| formula | symmetry | system | theory | remark | result | expt. |
|---|---|---|---|---|---|---|
| Ge₃Si₃N₈ | Pm | uniaxially strained by +1.5% along [100] | DFT (PBE) | doubtful | directional harmonic mean hole mass ⟨1/m_h*⟩⁻¹ 1.384 mₑ | - |
| IrCuAl₂ | P4/mmm | under 8 GPa pressure | DFT (PBEsol) | without LO-TO splitting | highest Γ-point phonon frequency 427 cm⁻¹ | - |
| Cu3V2Sb4 | P63/mmc | -2.25% uniaxial strain along [1-100] | DFT (PBE) | - | DOS within ~0.4 eV of E_F 0.463 states/eV per atom | - |
| Mg₅Se₄Te | I-4m2 | - | DFT (PBEsol) | without LO-TO splitting | highest Γ-point phonon frequency 317 cm⁻¹ | - |
| SrAl2TiO6 | P4/mmm | - | DFT (r2SCAN) | - | heat of formation -2.88 eV atom⁻¹ | - |
| Cs₂S₃ | Cmc2₁ | - | DFT (PBEsol) | - | mean atomic volume 33.1 Å^3/atom | volume = 34.21 Å³/atom (diffraction) |
| In₄SbBi₃ | Pmma | Pmma-type order, 50% pairs of dissimilar atoms | PET-OMAD-S (machine-learned potential) | - | heat of formation -0.01 eV atom⁻¹ | - |
| Ge₂AlTaO₆ | P4/mmm | - | DFT (PBEsol) | - | mean atomic volume 11.4 Å^3/atom | - |
| TiSiO₄ | F-43m | - | revPBE | - | calculated smallest direct gap 4.224 eV | - |
| CdS | P6₃mc | - | PET-OMat-S (machine-learned potential) | - | mean atomic volume 26.2 Å^3/atom | CdS (F-43m): volume = 24.81 Å³/atom (diffraction) |
| MgGa₃ | Pm-3m | - | DFT (r2SCAN) | - | calculated energy gap 0.00 eV | - |
| Hf₃ZrO₈ | P-4m2 | ε_biax = +3% in the (110) plane, all other strains zero | DFT (PBE) | - | average electron effective mass 1.08 mₑ | - |
| orthorhombic LaTaO₄ | - | - | MACE-MPA-0 (machine-learned potential) | - | mean atomic volume 14.1 Å^3/atom | volume = 13.61 Å³/atom (diffraction) |
| NaLiZrMoO₆ | R3 | - | PET-MAD-S 1.6+D3(BJ) (machine-learned potential) | - | polycrystalline shear modulus in the Voigt-Reuss-Hill approximation 50.88 GPa; VRH-averaged elastic modulus E 129.4 GPa; second-order elastic constant C11 169.7 GPa; second-order elastic constant C12 54.34 GPa; second-order elastic constant C13 55.72 GPa; second-order elastic constant C33 180.5 GPa | - |
| Mg2SnGeN4 | Pc | -1% biaxial strain in the (001) plane | HSE06@PBE | - | calculated energy gap 3.04 eV | - |
| HfSnS₂Se₂ | P3m1 | - | DFT (r2SCAN) | doubtful: it includes the strain energy of another functional's geometry | heat of formation -1.07 eV atom⁻¹ | - |
| InB2N3 | P63/mmc | - | r2SCAN+rVV10 | - | DOS within ~0.4 eV of E_F 0.388 states/eV per atom | - |
| AlRuO₃ | Pm-3m | - | revPBE | not the ground state | electron spin polarization in an energy window around E_F 10.71 %; polycrystalline shear modulus in the Voigt-Reuss-Hill approximation 84.41 GPa; VRH-averaged elastic modulus E 217.3 GPa; second-order elastic constant C11 283.0 GPa; second-order elastic constant C12 113.8 GPa; second-order elastic constant C44 84.28 GPa | - |
| ThCr₂B₆ | Immm | uniaxially strained by -1% along [001] | DFT (PBEsol) | - | DOS within ~0.2 eV of E_F 0.348 states/eV per atom; strain energy per atom 1.526 meV/atom; uniaxial stress (tension positive) -5.308 GPa | - |
| Rb₅AuSb₂ | R-3m | - | MACE-MPA-0 (machine-learned potential) | - | second-order elastic constant C44 1.34 GPa; polycrystalline Poisson's ratio ν (Hill average) 0.373 | - |
| FeNiB₂ | P2/c | - | DFT (PBEsol) | - | mass per unit volume 7.298 g/cc; average nearest-neighbour interatomic distance 1.926 Å; a 4.132 Å; lattice parameter b 4.126 Å; lattice constant c 7.562 Å; angle β between the conventional lattice vectors a and c 106.0 ° | - |
| NbAs | I4₁md | - | PET-OMat-S (machine-learned potential) | - | polycrystalline shear modulus in the Voigt-Reuss-Hill approximation 86.41 GPa; VRH-averaged elastic modulus E 219.9 GPa; second-order elastic constant C11 258.3 GPa; second-order elastic constant C12 153.2 GPa; second-order elastic constant C13 108.1 GPa; second-order elastic constant C33 213.1 GPa | - |
| TaHfN₂ | P3m1 | constrained to the TaNbN₂ lattice | DFT (r2SCAN) | - | average nearest-neighbour interatomic distance 2.017 Å; average distance from the Hf site to its 4 nearest neighbors 2.066 Å | - |
| ZrPtS₄ | - | 2D sheet, in-plane uniaxial ε = +2%, ⊥ shortest lattice translation | DFT (PBEsol) | - | conduction band minimum below the vacuum level 5.22 eV | - |